Task: estimate the DFT-PBEsol result for Pt$_{3}$Pd$_{5}$ (No. 166).
Answer: density of states within about 0.4 eV of the Fermi energy 1.623 states/eV per atom

Task: estimate the DFT-HSE06 result for Cs$_{2}$PbSnGeTe$_{4}$ (No. 8).
Answer: average volume per atom 39.3 Å3/atom

Task: estimate the DFT-HSE06 result for the (100) surface of NiBi4 (P4/nbm) (6.5 Å film).
Answer: calculated band gap E$_{g}$ 0.00 eV

Q: What does rev-vdW-DF2 give for the Ge$_{\mathrm{As}}$ defect in Ta$_{5}$As$_{2}$P$_{3}$ (No. 187) (1 in 6)?
A: The density of states within about 0.4 eV of the Fermi energy is 0.340 states/eV per atom.

Task: estimate the DFT-r2SCAN result for the Ir$_{\mathrm{Si}}$ defect in Si$_{2}$CN$_{4}$ (No. 41) (1 in 8) (remark: doubtful).
Answer: calculated largest energy gap near the Fermi level 0.994 eV

Q: What does MACE-MPA-0 (machine-learned potential) give for RhCu6Ag2 (Imm2)?
A: The average volume per atom is 13.7 Å3/atom.

Task: estimate the DFT (LDA) result for Ti$_{4}$C$_{3}$Bi (No. 194).
Answer: density of states within about 0.4 eV of the Fermi energy 0.494 states/eV per atom

Task: estimate the r2SCAN+rVV10 result for the Ni$_{\mathrm{Nb}}$ defect in cubic double perovskite Sr$_{2}$AlNbO$_{6}$ (1 in 4) (remark: doubtful).
Answer: total spin moment m$_{s}$ of the cell 0.000 μ_B and maximum atom-resolved spin moment 0.000 μ_B

Q: What does SG4 give for Y3Zn (Cmmm)?
A: The average volume per atom is 26.7 Å3/atom.

Q: What does DFT-PBEsol give for the As$_{\mathrm{i}}^{0}$ defect in Ga$_{3}$BN$_{2}$As$_{2}$ (No. 8) (32-atom cell)?
A: The density of states within about 0.4 eV of the Fermi energy is 0.111 states/eV per atom.

Task: estimate the PET-MAD-S 1.6 (machine-learned potential) result for Rb$_{2}$Na$_{2}$Pb$_{4}$SbAs$_{3}$ (No. 8).
Answer: K$_{0}$ 23 GPa

Task: estimate the DFT-r2SCAN result for the Va$_{\mathrm{V}}^{0}$ defect in Hf$_{2}$Ti$_{2}$VN$_{5}$ (No. 166) (40-atom cell).
Answer: density of states within about 0.4 eV of the Fermi energy 0.414 states/eV per atom

Q: What does SCAN+rVV10 give for Ta$_{2}$CrSe$_{4}$Te$_{2}$ (No. 156) (remark: not the ground state; doubtful: it includes the strain energy of another functional's geometry)?
A: The formation energy per atom is -0.51 eV atom⁻¹.

Q: What does vdW-DF-cx give for a (100) film of BaNiO2 (thickness ≈ 14 Å)?
A: The ionization energy is 2.92 eV.

Q: What does DFT (LDA) give for the (311) surface of fluorite-type PtSn2 (Fm-3m) (5.8 Å film) (remark: doubtful: it includes the strain energy of another functional's geometry)?
A: The surface energy γ is 1.09 J m-2.

Q: What does DFT-PBEsol give for the Va$_{\mathrm{Ta}}^{0}$ defect (site 2 of 5) in Ta$_{5}$VCN$_{5}$ (No. 156) (48-atom cell)?
A: The density of states within about 0.4 eV of the Fermi energy is 0.301 states/eV per atom.

Q: What does WC give for Ag3CuCl4 (I-42m)?
A: The calculated largest energy gap near the Fermi level is 0.365 eV and the calculated ε(lowest unoccupied) − ε(highest occupied) is 0.365 eV.

Task: estimate the DFT-PBEsol result for the Sc$_{\mathrm{Sn}}^{0}$ defect in Sc$_{2}$SnAs (No. 166) (28-atom cell, from the pure elements).
Answer: formation energy 2.05 eV

Task: estimate the optB88-vdW result for MgIn$_{6}$Sn$_{2}$ (No. 164) (remark: doubtful).
Answer: density of states within about 0.2 eV of the Fermi energy 0.404 states/eV per atom

Task: estimate the DFT-r2SCAN result for the O$_{\mathrm{B}}$ defect (9-fold site) in Ta$_{3}$B$_{4}$ (No. 71) (1 in 20).
Answer: lattice parameter a 3.138 Å, cell length b 3.260 Å, c-axis lattice parameter 14.22 Å, ⟨d$_{NN}$⟩ (dopant site, 2-fold coordination) 2.082 Å and relative change in volume per atom 0.797 %

Q: What does DFT-HSE06 give for MgCe2Cu2 (P4/mbm)?
A: The density of states within about 0.2 eV of the Fermi energy is 0.645 states/eV per atom, the spin polarization near the Fermi level is -5.35 % and the maximum atom-resolved spin moment is 1.011 μ_B.

Task: estimate the PBEsol+D3(BJ) result for the Va$_{\mathrm{In}}^{0}$ defect (site 3 of 4) in In$_{7}$NP$_{6}$ (No. 44) (28-atom cell) (remark: doubtful: the moment doesn't fit the electron count, so bands are partly filled on this k-mesh).
Answer: total spin moment m$_{s}$ of the cell 1.168 μ_B and maximum atom-resolved spin moment 0.719 μ_B

Task: estimate the DFT-HSE06 result for a (010)-oriented Ta$_{5}$Mo$_{3}$ surface (No. 12) (8.0 Å film).
Answer: work function 3.79 eV

Task: estimate the DFT-PBEsol result for a neutral Mo vacancy (site 1 of 3) in Mo7Cr (R-3m) (32-atom cell).
Answer: density of states within about 0.4 eV of the Fermi energy 0.712 states/eV per atom

Task: estimate the DFT-PBEsol result for GaAl3As2Sb2 (Pm).
Answer: average volume per atom 25.8 Å3/atom

Task: estimate the DFT-HSE06 result for a (001)-oriented InGaTe$_{3}$ surface (No. 14) (22.1 Å film).
Answer: ionization energy 5.56 eV

Q: What does MACE-MPA-0 (machine-learned potential) give for Ga substituting for Ge in CuTiGe (I4/mmm) (1 in 18)?
A: The ΔE$_{sub}$ is 0.49 eV.

Q: What does DFT-r2SCAN give for the (110) surface of Ni3AgAl4 (P4/mmm) (6.1 Å film)?
A: The ⟨d$_{NN}$⟩ is 2.477 Å, the geometric slab thickness excluding atomic radii is 4.249 Å and the shortest interatomic contact is 2.361 Å.

Q: What does HSE06@PBE give for a (0001)-oriented ilmenite-type ZnSnO$_{3}$ surface (No. 148) (4.7 Å film)?
A: The calculated minimum vertical band gap is 4.204 eV.
Experimentally, bulk ZnSnO3 (R-3) has a band gap of 3.7 eV (powder, optical absorption).

Q: What does r2SCAN-L give for Cu$_{4}$Au$_{4}$In (No. 8) (remark: doubtful: it includes the strain energy of another functional's geometry)?
A: The formation energy per atom is -0.01 eV atom⁻¹.

Task: estimate the DFT-PBEsol result for a (11$\bar{2}$0)-cut slab of Sc$_{2}$Ag$_{2}$C (about 10 Å thick (on the ordered crystal's own axes), with Mg for the outermost Sc).
Answer: work function 3.96 eV

Q: What does HSE12s+SOC give for a (100)-cut slab of MgAg$_{2}$Cu (about 10 Å thick ({110} on the underlying tetragonal axes), with Au for the outermost Ag)?
A: The calculated band gap E$_{g}$ is 0.00 eV.